First-principles data

When SrCu$_{2}$O$_{2}$ (I4$_{1}$/amd, tetragonal) is calculated with PBEsol+U, the V/N is 14 Å^3/atom.
When the (110) surface plane of L10 FePt (d$_{slab}$ = 9.5 Å) is calculated with DFT-PBEsol, the magnetic moment per atom is 1.7 μB per atom.
We ran DFT-PBE on a slab model of the (001) surface of GeO$_{2}$ (about 7 Å thick, with niobium in place of the outermost germanium) and found that its work function Φ is 3.1 eV.
We ran DFT-PBEsol on the (11$\bar{2}$0) surface plane of InAlN$_{2}$ (P3m1, trigonal) (d$_{slab}$ = 9.9 Å) and found that its EA is 4.3 eV.
When the (11$\bar{2}$0) surface plane of TaMoCN (P3m1, trigonal) (d$_{slab}$ = 7.3 Å) is calculated with PET-MAD-S 1.6 (machine-learned potential), the E$_{surf}$ is 2.6 J/m2.
We ran WC on the (001) surface of tetragonal WSi2 (I4/mmm) (3.9 Å film) and found that its work function Φ is 4.5 eV. In the lab, WSi2 (I4/mmm) shows a work function of 4.62 eV.
We ran DFT-PBEsol on PbCdSSe (R3m, rhombohedral) (remark: without LO-TO splitting) and found that its highest Γ-point phonon frequency is 203 cm-1.
We ran PET-OMat-S+D3(BJ) (machine-learned potential) on Na$_{4}$Ni$_{2}$AlGaF$_{14}$ (C2/m, monoclinic) (remark: not the ground state) and found that its V/N is 12 Å^3/atom.
We ran DFT-PBEsol on Ga substituting for Pd in Li2CdPd (Fm-3m) (1 in 8) and found that its substitution energy E$_{sub}$ is 0.4 eV.
When a neutral vacancy (V$_{Sb}$) in rhombohedral Sb (R$\bar{3}$m, rhombohedral) (supercell of 32 atoms) is calculated with DFT-PBE, the mean radial displacement of the defect's first coordination shell (positive outward) is -0.116 Å and the greatest distance moved by any host atom is 0.151 Å.
We ran DFT-PBEsol on the (11$\bar{2}$0) surface plane of Ba$_{2}$SrSi$_{6}$ (P$\bar{3}$m1, trigonal) (d$_{slab}$ = 4.0 Å) and found that its mean NN distance is 2.677 Å, its height difference between the highest and lowest nuclei in the film is 2.387 Å and its shortest interatomic distance d$_{min}$ is 2.281 Å.
We ran DFT-PBE on the (10$\bar{1}$0) surface plane of Y$_{2}$In (P6$_{3}$/mmc, hexagonal) (d$_{slab}$ = 18.5 Å) and found that its electronic DOS in a window of about ±0.2 eV centered on the Fermi energy is 1.117 states/eV per atom.
We ran DFT-PBE on NbW$_{4}$ (R$\bar{3}$m, rhombohedral) and found that its electronic DOS in a window of about ±0.2 eV centered on the Fermi energy is 0.407 states/eV per atom.
When a slab model of the (111) surface of Nb (≈10-Å-thick layer) is calculated with DFT-PBEsol, the work function Φ is 4.0 eV.
When a (110) film of InP (about 10 Å thick, with Sb for the outermost P) is calculated with DFT-PBEsol, the computed minimum direct energy gap is 0.441 eV.
When the (010) surface plane of WMoGeSi$_{3}$ (Amm2, orthorhombic) (d$_{slab}$ = 9.1 Å) is calculated with PW91 (remark: doubtful: it includes the strain energy of another functional's geometry), the E$_{surf}$ is 2.0 J/m2.
When an indium dopant on a lead site (In$_{Pb}$) in Pb$_{2}$ZrTiO$_{6}$ (Pmm2, orthorhombic) (1 out of 8) is calculated with DFT-PBE (remark: doubtful: it includes the strain energy of another functional's geometry), the substitution energy E$_{sub}$ is 1.0 eV.
We ran DFT-PBEsol on Co$_{3}$NiAg$_{4}$Cu$_{8}$ (P3m1, trigonal) and found that its computed E$_{gap}$ is 0.0 eV.
We ran DFT-PBE on a gallium dopant on a tin site (Ga$_{Sn}$) in Sr$_{2}$TiSnO$_{6}$ (I4/m, tetragonal) (1 out of 4) (remark: doubtful) and found that its total magnetic moment per cell is 0.451 μ_B and its maximum site-projected spin moment is 0.039 μ_B.
We ran SCAN on the (11$\bar{2}$0) surface plane of SnGeSi$_{4}$ (P3m1, trigonal) (6.1 Å thick hydrogen-passivated film) and found that its EA is 3.3 eV.
We ran DFT-PBE on the (11$\bar{2}$0) surface plane of SnGe$_{3}$ (P3m1, trigonal) (4.2 Å thick hydrogen-passivated film) and found that its slab thickness between the outermost non-H nuclei is 2.171 Å and its minimum pair distance r$_{min}$ (H atoms omitted) is 2.459 Å.
When an atomically thin sheet of GeBi$_{2}$Te$_{4}$ (R3m, rhombohedral) (1L nanosheet) is calculated with DFT-HSE06, the computed minimum direct energy gap is 0.841 eV. Experimentally, bulk GeBi2Te4 (alloy, R-3m) has a band gap of 0.18 eV (10 K, photon-energy-dependent ARPES).
We ran DFT-HSE06 on the (11$\bar{2}$0) surface plane of MgZn$_{2}$S$_{3}$ (P3m1, trigonal) (d$_{slab}$ = 5.8 Å) and found that its computed E$_{gap}$ is 3.8 eV.
We ran DFT-PBE on Ag substituting for Ir in IrCuAl4 (R-3m) (1 in 4) and found that its substitution energy E$_{sub}$ is 2.1 eV.